{"compound": "Sr2TiNbO6", "space_group": "I4/m, tetragonal", "method": "DFT-PBEsol", "unit cell dimension a [Å]": 5.578, "length of lattice vector c [Å]": 7.940, "D_calc [g cm⁻³]": 5.540, "mean nearest-neighbor separation [Å]": 2.112, "average nearest-neighbor distance around Sr (CN = 12) [Å]": 2.797}
{"compound": "beta-tin(II) telluride", "system": "(001) face, 15.7-Å-thick slab", "method": "DFT-PBEsol", "EA [eV]": 3.89, "experiment": "SnTe (Fm-3m): electron affinity = 4.2 eV (8e+20 carriers per cm³, from Al-Al2O3-SnTe junction, tunnelling)"}
{"compound": "Cu2CdGeTe4", "space_group": "C2, monoclinic", "system": "P substitutional on Te (site 1 of 2), +0.75% biaxial strain in the (110) plane, 1/20 doping", "method": "DFT-PBE", "unit cell dimension a [Å]": 8.600, "length of lattice vector b [Å]": 12.50, "length of lattice vector c [Å]": 6.161, "average nearest-neighbor distance at the 4-coordinate dopant site [Å]": 2.372, "ΔV_atom/V_atom [%]": -1.161}
{"compound": "FeCoPtNi", "space_group": "P4mm, tetragonal", "system": "(110) face, 7.3-Å-thick slab", "method": "DFT (LDA)", "spin polarization near the Fermi level [%]": -55.57}
{"compound": "Bi4Sb2STe8", "space_group": "C2/m, monoclinic", "method": "DFT-HSE06", "calculated E_gap [eV]": 0.62}
{"compound": "TiMo", "space_group": "Cmmm, orthorhombic", "method": "DFT-PBE", "unit cell dimension a [Å]": 3.174, "length of lattice vector b [Å]": 4.664, "length of lattice vector c [Å]": 4.309, "D_calc [g cm⁻³]": 7.488, "mean nearest-neighbor separation [Å]": 2.676, "shortest interatomic contact [Å]": 2.676}
{"compound": "Ge2Sb2SeSTe3", "space_group": "Cm, monoclinic", "method": "PET-MAD-S 1.6 (machine-learned potential)", "V/N [Å³ per atom]": 30.2}
{"compound": "B1 lead(II) sulfide", "system": "(110) face, 10.4-Å-thick slab", "method": "r²SCAN+rVV10", "E_surf [J/m²]": 0.67}
{"compound": "Na2FeCoF6", "space_group": "C2/m, monoclinic", "system": "neutral F-site vacancy (next to 2 Co), supercell size: 30 atoms, reference: pure elements", "method": "AM05", "remark": "doubtful: it includes the strain energy of another functional's geometry", "E_f [eV]": 4.12}
{"compound": "Rb2SnBrCl5", "space_group": "I4mm", "method": "PBE+D3", "CBM effective mass [m0]": 0.56}
{"compound": "TiSiC2", "space_group": "P3m1, trigonal", "system": "Sb substitutional on Si (site 4 of 4), site fraction 1/12", "method": "DFT-PBE", "calculated largest spacing between adjacent energy levels near the Fermi level [eV]": 0.835, "calculated energy gap between occupied and unoccupied states [eV]": 0.000}
{"compound": "Ge2SSe", "space_group": "Pmc2_1, orthorhombic", "system": "ultrathin sheet, layer count 4", "method": "rev-vdW-DF2", "remark": "doubtful", "EA [eV]": 4.13}
{"compound": "tantalum arsenide", "space_group": "I4_1md, tetragonal", "system": "(110) face, 4.9-Å-thick slab", "method": "DFT-PBE", "WF [eV]": 4.60}
{"compound": "Ti4Nb3Al9", "space_group": "P4/mmm, tetragonal", "system": "neutral Al-site vacancy (next to 8 Al and 4 Ti), 32-atom simulation cell", "method": "DFT-r2SCAN", "remark": "doubtful: the average over energy may be far from the value at the Fermi level itself, and can even change the other way", "DOS near EF (about ±0.4 eV) [states/eV per atom]": 0.596}
{"compound": "In2AlAs3", "space_group": "I-4m2, tetragonal", "system": "(100) face, 8.4-Å-thick slab", "method": "optB88-vdW", "ionization potential (IP) [eV]": 5.09}
{"compound": "TiCuSb", "space_group": "P63/mmc", "system": "(11-20) surface, 9.0 Å film", "method": "WC", "calculated E_gap [eV]": 0.00}
{"compound": "Ag2As2S3Se3", "space_group": "Cm, monoclinic", "method": "PET-OMat-S (machine-learned potential)", "heat of formation [eV per atom]": 0.01}
{"compound": "LuSc2N3", "space_group": "P-3m1, trigonal", "system": "(10-10) face, 5.6-Å-thick slab", "method": "DFT-PBE", "WF [eV]": 3.87}
{"compound": "Al2NP", "space_group": "P3m1", "method": "DFT-PBE", "incompressibility [GPa]": 111}
{"compound": "In4Al4P4Sb3As", "space_group": "R3m, rhombohedral", "method": "DFT-r2SCAN", "calculated largest spacing between adjacent energy levels near the Fermi level [eV]": 0.586, "calculated energy gap between occupied and unoccupied states [eV]": 0.586}
{"compound": "CaMg2Sb2", "space_group": "P-3m1, trigonal", "system": "(0001) face, 22.4-Å-thick slab", "method": "DFT-PBE", "EA [eV]": 2.42}
{"compound": "AgCuIn4", "space_group": "I422", "system": "neutral Cu-on-In antisite, 24-atom cell", "method": "r²SCAN+D3(BJ)", "DOS near EF (about ±0.4 eV) [states/eV per atom]": 0.376}
{"compound": "W4MoN5", "space_group": "P-6m2, hexagonal", "system": "neutral N-site vacancy (site 3 of 3), supercell size: 40 atoms, reference: pure elements", "method": "PET-OMAD-S (machine-learned potential)", "E_f [eV]": 0.49}
{"compound": "Mo3S4Se2", "system": "As substituting for S (site 4 of 4) in a sheet, 1 in 12", "method": "DFT-PBE", "remark": "doubtful", "WF [eV]": 5.98}
{"compound": "SnSiO4", "space_group": "C2221", "system": "neutral O interstitial, 24-atom cell", "method": "DFT-r2SCAN", "max. displacement of host atoms [Å]": 1.024}
{"compound": "Fe", "space_group": "Fm-3m", "system": "(111) surface, 5.9 Å film", "method": "DFT-PBEsol", "remark": "doubtful", "mean nearest-neighbor separation [Å]": 2.354, "height difference between the highest and lowest nuclei in the film [Å]": 3.801, "shortest interatomic contact [Å]": 2.354}
{"compound": "scrutinyite-type tin dioxide", "system": "Sb substitutional on Sn, site fraction 1/8", "method": "MACE-MPA-0 (machine-learned potential)", "substitution energy E_sub [eV]": 0.95}
{"compound": "cobalt", "space_group": "Fm-3m, cubic", "method": "DFT-PBEsol", "DOS near EF (about ±0.2 eV) [states/eV per atom]": 1.123, "mean magnitude of the group velocity on the Fermi surface [10⁵ m/s]": 3.851, "spin polarization near the Fermi level [%]": -73.16, "maximum local spin moment [Bohr magnetons]": 1.691, "experiment": "Co (cubic close-packed (fcc), nanocrystalline, Fm-3m): ordered moment = 1.8 μB (film, 21.6 nm, for Co, 300 K, SQUID magnetometry)"}
{"compound": "InB3P2Sb2", "space_group": "R3m, rhombohedral", "system": "(11-20) face, 3.7-Å-thick slab", "method": "DFT-r2SCAN", "EA [eV]": 3.98}
{"compound": "Nb", "space_group": "Im-3m", "system": "(110) surface, 14.0 Å film", "method": "DFT (LDA)", "DOS near EF (about ±0.2 eV) [states/eV per atom]": 1.427}
{"compound": "Sn3ZnO4", "space_group": "P-1, triclinic", "method": "MACE-MPA-0 (machine-learned potential)", "remark": "doubtful: it relaxed to a cell whose proportions differ from the given one's by over 8%", "V/N [Å³ per atom]": 19.9}
{"compound": "WVS4", "space_group": "C2/m, monoclinic", "method": "PBE+D3(BJ)", "V/N [Å³ per atom]": 16.9}